DFT results

With PET-OMat-S (machine-learned potential), we obtain for Si₄Sn [R3̄m] a cell volume per atom of 23.2 A^3/atom. With r²SCAN, we obtain for Co₄MnMo₃ [I4/mmm] a cell volume per atom of 12.3 A^3/atom. Calculations on Pt₂Se₆Ti [P3̄m1] (pressure: 8 GPa) with rev-vdW-DF2 yield a cell volume per atom of 19.3 A^3/atom. Calculations on Cl₄KO₂RbRu [I4̄m2] with AM05 yield a cell volume per atom of 25.6 A^3/atom. Calculations on AlNaTe₂ [I4/mcm] with PET-MAD-S 1.6 (machine-learned potential) yield a cell volume per atom of 29.3 A^3/atom. Calculations on InGa4P2As3 [R3m] (at 4 GPa) with HSE06 yield a cell volume per atom of 21.9 A^3/atom. With r2SCAN+SOC, we obtain for Ag2MgSnCl6 [R3] a cell volume per atom of 24.6 A^3/atom. With HSE12s, we obtain for Ga₂PSb [C2/m] a cell volume per atom of 20.0 A^3/atom. Calculations on Bi₂O₇Si₂ [C2/m] with HSE06 yield a cell volume per atom of 13.9 A^3/atom. Experiment gives Cu (Fm-3m) a volume of 11.50 Å³/atom (diffraction). Calculations on Cu [Fm-3m] with r²SCAN yield a cell volume per atom of 11.4 A^3/atom. Calculations on CGaV₂ [P6₃/mmc] (+1.2% uniaxial strain parallel to [112̄0]) with PET-OMat-S (machine-learned potential) yield a cell volume per atom of 12.1 A^3/atom. With WC, we obtain for AsMgPSn [I2₁2₁2₁] a cell volume per atom of 26.1 A^3/atom. Experimentally, Pd2Ta (Immm) has a volume of 15.36 Å³/atom (diffraction). Calculations on Pd₂Ta [Immm] with PBEsol yield a cell volume per atom of 15.3 A^3/atom. With r2SCAN+D3(BJ)-ATM, we obtain for CuInO₃SSr₂ [P4/nmm] (+1.6% (001) biaxial strain) a cell volume per atom of 16.3 A^3/atom. Calculations on CaHf₂Pt₂ [I4/mmm] with HSE06 yield a cell volume per atom of 22.7 A^3/atom. Calculations on ClITl₂ [Amm2] with r2SCAN+rVV10 yield a cell volume per atom of 34.5 A^3/atom.